When the V_Se^{×} defect (next to 4 Ni) in PdNi5Se8 [I-4m2] (28 atoms/cell) is calculated with HSE06 hybrid DFT, the DOS within ~0.4 eV of E_F is 0.344 states/eV per atom.
We ran DFT-LDA on Zr substituting for La in LaYBi [I4/mmm] (1 in 10) and found that its DOS within ~0.4 eV of E_F is 0.968 states/eV per atom.
When the (010) surface of Y2FeNiGe4 [Amm2] (6.1 Å film) is calculated with HSE06 hybrid DFT (remark: doubtful), the magnetic moment per atom is 0.42 Bohr magnetons per atom.
We ran r2SCAN meta-GGA on the V_N^{×} defect (site 4 of 4) in Ti5NbC2N4 [P3m1] (48 atoms/cell) (remark: doubtful: the cells may differ in a second way, such as a distortion that only some of them made, so their differences needn't come from the stated change) and found that its DOS within ~0.4 eV of E_F is 0.326 states/eV per atom.
We ran r2SCAN+rVV10 on a (1 0 0) slab of Nb5Ni [Cmmm] (9.1 Å thick) and found that its DOS within ~0.2 eV of E_F is 1.141 states/eV per atom.
When Cs3Ag3As2 [R-3m] is calculated with DFT (PBEsol), the Debye temperature from elastic constants is 125.9 K.
When K2SBr5Cl [I4mm] is calculated with HSE06 hybrid DFT (remark: doubtful: the cell and its end members may not have kept one structure), the ΔH_mix relative to K2SCl6 (Fm-3m) and K2SBr6 (Fm-3m) is 3.045 meV per atom.
We ran r2SCAN meta-GGA on Na2Ta2SeS3 [P3m1] and found that its effective mass of electrons is 0.50 m_e.
We ran DFT-LDA on a (1 1 0) slab of MgAuSb [F-43m] (13.7 Å thick) (remark: doubtful: it includes the strain energy of another functional's geometry) and found that its specific surface energy is 0.80 J/m^2.
We ran HSE06 hybrid DFT on CaPt2AlGe [P4/nmm] and found that its DOS within ~0.4 eV of E_F is 0.445 states/eV per atom.
We ran DD-r2SCANH on the Pb_Se^{×} defect (next to 3 Ba, 2 Pb and 1 Sr) in Ba2SrPbSe4 [P2/m] (32 atoms/cell) and found that its theoretical widest band gap in the vicinity of the Fermi level is 1.015 eV, its theoretical gap between the highest occupied and lowest unoccupied levels is 1.015 eV, its net spin magnetic moment per cell is 2 Bohr magnetons and its maximum site-projected spin moment is 0.517 Bohr magnetons.
When a (0 1 0) slab of K2PbSSe [P21/m] (4.3 Å thick) is calculated with MVS, the ionization energy is 4.34 eV.
We ran r2SCAN meta-GGA on the N_O defect (site 1 of 3) in zinc metasilicate (ZnSiO3) [R3m] (x_N = 16.7%) (remark: doubtful) and found that its theoretical widest band gap in the vicinity of the Fermi level is 1.148 eV.
We ran MGGAC on Fe5AgGe2 [R3m] (dopants on nearby sites) and found that its DOS within ~0.4 eV of E_F is 0.623 states/eV per atom, its spin polarization P close to the Fermi level is -52.85 %, its net spin magnetic moment per cell is 27.11 Bohr magnetons and its maximum site-projected spin moment is 2.884 Bohr magnetons.
When CuCd6InO8 [P-42m] is calculated with BLYP, the DOS within ~0.4 eV of E_F is 0.311 states/eV per atom, the spin polarization P close to the Fermi level is -27.45 % and the maximum site-projected spin moment is 0.218 Bohr magnetons.
When the (100) surface of HfNiSi3 [Cmmm] (7.7 Å film) is calculated with DFT (PBEsol), the WF is 4.62 eV.
When the Sn_Ga defect (site 1 of 5) in Ga5AlP3As3 [P3m1] (substitution level 1/15) is calculated with r2SCAN meta-GGA, the unit-cell parameter a is 3.957 Å, the unit-cell parameter c is 19.40 Å, the ⟨d_NN⟩ (dopant site, 4-fold coordination) is 2.601 Å and the atomic volume change ΔΩ/Ω_0 is 1.888 %.
We ran AM05 on W4Mo3 [C2/m] and found that its DOS within ~0.4 eV of E_F is 0.546 states/eV per atom.
We ran DFT (PBEsol) on a (11-20) slab of Ir2Rh7 [P-31m] (7.0 Å thick) and found that its WF is 5.02 eV.
We ran PBEsol+U on the Cd_Li defect in lithium manganese(III) oxide (LiMnO2) [Fddd] (substitution level 1/8) and found that its theoretical widest band gap in the vicinity of the Fermi level is 0.550 eV and its theoretical gap between the highest occupied and lowest unoccupied levels is 0.550 eV.
We ran DFT-LDA on the (100) surface of Sc2ZrGa2 [P4/mbm] (11.4 Å film) and found that its DOS within ~0.2 eV of E_F is 1.277 states/eV per atom.
We ran PET-OMat-S (machine-learned potential) on Cu4ZnCdAl2Te8 [Amm2] and found that its volume is 28.4 Å³ per atom.
Experiment gives RuZn3 (I4/mmm) a volume of 13.80 Å³/atom (293 K, diffraction). When RuZn3 [I4/mmm] is calculated with DFT (PBEsol), the volume is 13.3 Å³ per atom.
When ScFe2Pt9 [P4/mmm] is calculated with DFT (PBEsol) (remark: not the ground state), the DOS within ~0.4 eV of E_F is 0.941 states/eV per atom, the spin polarization P close to the Fermi level is -23.07 %, the Voigt–Reuss–Hill shear modulus is 100.4 GPa, the VRH-averaged elastic modulus E is 265.3 GPa, the elastic stiffness constant C11 is 341.9 GPa and the elastic stiffness constant C12 is 200.0 GPa.